{"formula": "pyrite-type palladium diselenide", "case": "Se-site As (AsSe), 1 in 16", "xc": "r2SCAN meta-GGA", "lattice constant a [Å]": 6.226, "mean distance from the doped site to its 4 nearest neighbours [Å]": 2.512, "change in volume per atom [%]": -0.584}
{"formula": "In2AlAs2Sb", "sg": "P3m1", "xc": "DFT (PBEsol)", "lattice constant a [Å]": 4.310, "lattice constant c [Å]": 10.59}
{"formula": "SnHfSiGeO₈", "sg": "Imm2", "xc": "DFT (PBEsol)", "density [g/cm³]": 6.971, "mean distance to the nearest neighbour [Å]": 1.865, "mean distance from Sn to its 6 nearest neighbours [Å]": 2.059, "mean distance from Hf to its 6 nearest neighbours [Å]": 2.048}
{"formula": "Ti3Ta5C4", "sg": "P3m1", "case": "Zr substituting for Ti (site 3 of 3), 11.1% Zr", "xc": "DFT (PBEsol)", "density of states within about 0.4 eV of the Fermi level [states/eV per atom]": 0.622}
{"formula": "β-trisilicon tetranitride", "case": "Si-site Ce (CeSi), 1 in 12", "xc": "PET-OMat-S (machine-learned potential)", "substitution energy [eV]": 2.7}
{"formula": "BiSbI₆", "sg": "R3", "case": "two-dimensional crystal, 3 layers", "xc": "PBE+D3(BJ)", "mean distance to the nearest neighbour [Å]": 3.043, "height between the outermost atoms [Å]": 17.34, "mean spacing of the layers [Å]": 6.869}
{"formula": "PtCo₂Si₆", "sg": "P3̄m1", "xc": "PET-OMat-S (machine-learned potential)", "volume [Å³/atom]": 14}
{"formula": "ordered Mg₀.₂₅Zn₀.₇₅O", "sg": "P3m1", "case": "neutral Zn monovacancy (VZn) (site 6 of 6), 48-atom cell", "xc": "r2SCAN+rVV10", "remark": "doubtful: the moment doesn't fit the electron count, so bands are partly filled on this k-mesh", "net spin moment of the cell [μB]": 1.739, "largest spin moment on one atom [μB]": 0.362}
{"formula": "ordered InTe₀.₅Se₀.₅", "case": "two-dimensional crystal", "xc": "r2SCAN meta-GGA", "remark": "doubtful", "ionization energy [eV]": 5.8}
{"formula": "Ta₂FeTiBa₄O₁₂", "sg": "I4/mmm", "xc": "DFT (PBEsol)", "net magnetic moment [μB/atom]": 0.2}
{"formula": "ordered Si₀.₅Sn₀.₅", "sg": "Imm2", "case": "(010) surface, 4.2 Å film, hydrogen-capped", "xc": "DFT-LDA", "calculated smallest direct gap [eV]": 0.561}
{"formula": "MgAg", "sg": "R-3m", "case": "Zn substituting for Mg, 25% Zn", "xc": "r2SCAN meta-GGA", "density of states within about 0.4 eV of the Fermi level [states/eV per atom]": 0.297}
{"formula": "WSiC₂", "sg": "P6₃mc", "xc": "r2SCAN+rVV10", "density of states within about 0.4 eV of the Fermi level [states/eV per atom]": 0.370}
{"formula": "SnSi₅", "sg": "P3m1", "case": "(112̄0) surface, 4.0 Å film, hydrogen-capped", "xc": "HSE06@PBE", "calculated smallest direct gap [eV]": 2.751}
{"formula": "PdTiGe", "sg": "P31m", "case": "neutral Ge monovacancy (VGe) (next to 6 Pd and 3 Ti), 27-atom cell", "xc": "DFT (PBEsol)", "density of states within about 0.4 eV of the Fermi level [states/eV per atom]": 0.669}
{"formula": "MgZnSe2", "sg": "R3m", "case": "(11-20) surface, 8.2 Å film", "xc": "DFT (PBEsol)", "ionization energy [eV]": 6.0}
{"formula": "CrN", "sg": "I4/mmm", "case": "neutral Cr vacancy, 32-atom cell", "xc": "BLYP", "density of states within about 0.4 eV of the Fermi level [states/eV per atom]": 0.673, "spin polarisation near the Fermi level [%]": 6.31, "net spin moment of the cell [μB]": 1.365, "largest spin moment on one atom [μB]": 2.060}
{"formula": "AgBiS2", "sg": "R-3m", "case": "neutral Ag interstitial, 28-atom cell, from the pure elements", "xc": "DFT (PBE)", "remark": "doubtful: it includes the strain energy of another functional's geometry", "formation energy [eV]": 2.5}
{"formula": "thallium bismuth diselenide (TlBiSe₂)", "sg": "R3̄m", "case": "(112̄0) surface, 4.3 Å film", "xc": "HSE03", "ionization energy [eV]": 5.3}
{"formula": "Ti₂ZrN₃", "sg": "P3̄m1", "case": "(101̄0) surface, 8.0 Å film", "xc": "r2SCAN meta-GGA", "calculated band gap [eV]": 0.0}
{"formula": "titania (TiO₂)", "case": "(001) slab, about 9 Å thick, with S for the outermost O", "xc": "RPBE", "calculated band gap [eV]": 1.9}
{"formula": "CdSe₂O₅", "sg": "C2/c", "case": "(001) surface, 10.4 Å film", "xc": "CHGNet 0.3.0+D3(BJ) (machine-learned potential)", "surface energy [J/m2]": 0.3}
{"formula": "thenardite (anhydrous sodium sulfate)", "sg": "Fddd", "case": "(010) surface, 7.1 Å film", "xc": "MACE-MPA-0 (machine-learned potential)", "surface energy [J/m2]": 0.5}
{"formula": "Sr₂H₃I", "sg": "P3̄m1", "case": "neutral Cu in an interstitial position (Cuᵢ), 24-atom cell, from the pure elements", "xc": "PET-OMat-S (machine-learned potential)", "formation energy [eV]": 2.0}
{"formula": "ordered Si₀.₁₂₅Ge₀.₈₇₅", "sg": "P4̄3m", "case": "neutral H in an interstitial position (Hᵢ), 64-atom cell, Ge-rich", "xc": "DFT (PBEsol)", "remark": "doubtful: it includes the strain energy of another functional's geometry", "formation energy [eV]": 0.9}
{"formula": "hcp thallium metal", "case": "(112̄0) surface, 10.3 Å film", "xc": "WC", "work function [eV]": 3.7, "experimental value": "Tl (P63/mmc): work function 3.84 eV (compiled value for the polycrystalline element)"}
{"formula": "MoSeTe", "sg": "P6₃mc", "case": "two-dimensional crystal, 1 layer", "xc": "DFT-LDA", "formation energy [eV/atom]": -0.5}
{"formula": "In₂AuAg₅", "sg": "C222", "xc": "DFT-LDA", "density of states within about 0.4 eV of the Fermi level [states/eV per atom]": 0.286}
{"formula": "ordered Hf₀.₂₅Zr₀.₇₅", "sg": "P6₃/mmc", "xc": "DFT (PBE)", "density of states within about 0.2 eV of the Fermi level [states/eV per atom]": 0.932}
{"formula": "2H-molybdenum(IV) selenide", "case": "Mo-site W (WMo), 1 in 8", "xc": "HSE06 hybrid DFT", "calculated widest gap near the Fermi level [eV]": 1.375, "calculated gap between filled and empty levels [eV]": 1.375, "experimental value": "undoped MoSe2 (2H, P63/mmc): band gap 1.1 eV (indirect)"}
{"formula": "Al₅TaTi₂", "sg": "P4/mmm", "case": "Ta-site Nb (NbTa), 1 in 4", "xc": "DFT (PBEsol)", "substitution energy [eV]": -0.2}
{"formula": "LiRuGa2", "sg": "Fm-3m", "case": "(110) surface, 10.7 Å film", "xc": "DFT (PBE)", "surface energy [J/m2]": 1.0}